Calculated properties

HI in Cmc21; r2SCAN+D4; mean atomic volume: 29.2 A^3/atom; vs experiment: HI (C2/c): volume 28.91 Å³/atom (diffraction)
NiAs-type manganese selenide; HSE06; calculated E_g^dir: 2.63 eV; vs experiment: MnSe (F-43m): band gap 3.4 eV (film)
LaNiP in P-6m2; r2SCAN; formation energy from the elements: -1.26 eV atom⁻¹
KAlGe2O6 in P-31m; HSE06+D3; formation energy from the elements: -2.18 eV atom⁻¹
NaAgCl2 in P4/mmm; HSE06+D3; formation energy from the elements: -1.35 eV atom⁻¹
Nb2MoPd2 in I4/mmm; r2SCAN; net spin moment: 0.00 μ_B/atom
Cu2CrSnS4 in I-42m; r2SCAN+rVV10; ρ: 4.44 g cm⁻³; energy relative to competing phases: 169 meV atom⁻¹; atomisation energy per atom: 3.95 eV atom⁻¹; D(E_F): 0.07 per eV per atom
YScAl2C2O2 in R-3m; r2SCAN, of the electrons alone, at long wavelengths; refractive index: 2.877; optical birefringence: 0.306
Nb4BCS2 in P-3m1; r2SCAN; v_F (rms): 5.64 10⁵ m/s; intermediate-to-minimum plasma frequency ratio: 1.5
Li3H2 in R-3m; vdW-DF-cx; mean atomic volume: 10.5 A^3/atom
MgCu2 in Fd-3m; r2SCAN; ρ: 5.97 g cm⁻³; energy relative to competing phases: -56 meV atom⁻¹; atomisation energy per atom: 3.29 eV atom⁻¹; D(E_F): 0.39 per eV per atom; vs experiment: density 5.76 g/cm³ (single crystal, 298 K)
Ti4NiH5 in P-4m2; r2SCAN; ρ: 4.75 g cm⁻³; energy relative to competing phases: 23 meV atom⁻¹; atomisation energy per atom: 3.97 eV atom⁻¹; D(E_F): 0.52 per eV per atom